Calculated properties

Calculations on wurtz-stannite Cu$_2$ZnSiS$_4$ with an optimally tuned hybrid (PBE-based, with a spin-orbit correction) yield a min. direct gap minus E$_g$ (optimally tuned hybrid DFT) of 0.00 eV.
With PBE with spin-orbit coupling in second variation, we obtain for Fe2Ir2Al (I4/mmm) a PBE orbital magnetic moment of the most magnetic atom of 0.043 μB.
Calculations on Sb$_2$Te$_2$S (R-3m) with HSE06 yield a calculated band gap of 0.50 eV.
Calculations on Cs2PbCdF6 (Fm-3m) with PBE yield a calculated direct band gap of 4.41 eV.
With PBE, we obtain for SrRu$_6$BAs$_3$ (P-6m2) a modulus of rigidity (G) of 76 GPa and an elastic modulus of 201 GPa.
With r²SCAN, we obtain for ScPt$_2$Si (Pnma) a mass density of 12.00 g/cm³, a signed distance to the hull of all other phases (positive above) of 15 meV/atom, an E$_{coh}$ of 6.21 eV/atom and a DOS(E$_F$) of 0.34 per eV per atom.
With r2SCAN+U, we obtain for RbCuCoF$_6$ (Cc) a total magnetic moment per atom of 0.00 Bohr magnetons per atom.
Calculations on SbB$_3$O$_6$ (P1) with PBE yield a cell volume per atom of 31.0 Å3/atom.
Calculations on EuMg(CO$_3$)$_2$ (R-3) with r²SCAN (remark: the magnetic order is undecided) yield a largest local moment of 6.79 μB, a magnetization of 0.71 T and a ferromagnetic stabilization energy relative to the lowest competing magnetic order of 0.0 meV per magnetic atom.
With r2SCAN+U+rVV10, we obtain for CsCrF$_4$ (C2/c) (remark: the magnetic order is undecided) a total magnetic moment per atom of 0.50 Bohr magnetons per atom.
With r²SCAN, we obtain for LaCoGe (P4/nmm) a mass density of 7.15 g/cm³.
Calculations on GaSe (Fm-3m) with PBE yield a cell volume per atom of 21.2 Å3/atom. In the lab, GaSe (P63/mmc) shows a volume of 24.13 Å³/atom (diffraction).
Calculations on K3NpF8 (I4/mmm) with r²SCAN (remark: the magnetic order is undecided) yield a largest local moment of 1.79 μB, a magnetization of 0.11 T and a ferromagnetic stabilization energy relative to the lowest competing magnetic order of 0.0 meV per magnetic atom.
Calculations on MgMnSbF$_7$ (P1) with r2SCAN+rVV10 yield a ferromagnetic stabilization energy relative to the lowest competing magnetic order of -1 meV per magnetic atom.
Calculations on AgNO$_3$ (Ama2) with r²SCAN yield a calculated direct band gap of 3.09 eV.
With PBE, we obtain for K$_2$PdAs$_2$ (Cmcm) a cell volume per atom of 29.2 Å3/atom.
With r²SCAN, we obtain for Th$_7$Ag$_3$ (P6$_3$mc) (non-spin-polarized) a formation energy per atom of 0.02 eV/atom.
Calculations on TlAu2(CN)3 (Cm) with r²SCAN yield a cell volume per atom of 19.7 Å3/atom.
Calculations on Ta3SI6Br (P3m1) with r2SCAN+rVV10 yield a mass density of 7.13 g/cm³ and an E$_{coh}$ of 4.18 eV/atom.
With r²SCAN, we obtain for Mn$_4$N$_3$ (Pm-3m) a calculated band gap of 0.00 eV.
Calculations on BaYFe$_4$O$_8$ (P1) with r2SCAN+U yield a cell volume per atom of 13.9 Å3/atom.
Calculations on KCN (C2/m) with r²SCAN yield a calculated band gap of 5.31 eV.
With r2SCAN+U+rVV10, we obtain for NiMnF$_6$ (R-3) a total magnetic moment per atom of 0.62 Bohr magnetons per atom. Experiment gives it a saturation moment per atom of 0.569 μB (LiSbF6 type, 4.2 K, magnetization vs 1/H).
With PBE, we obtain for KCu$_2$TaSe$_4$ (Ama2) a cell volume per atom of 27.2 Å3/atom. Measurements on it find a volume of 25.52 Å³/atom (diffraction).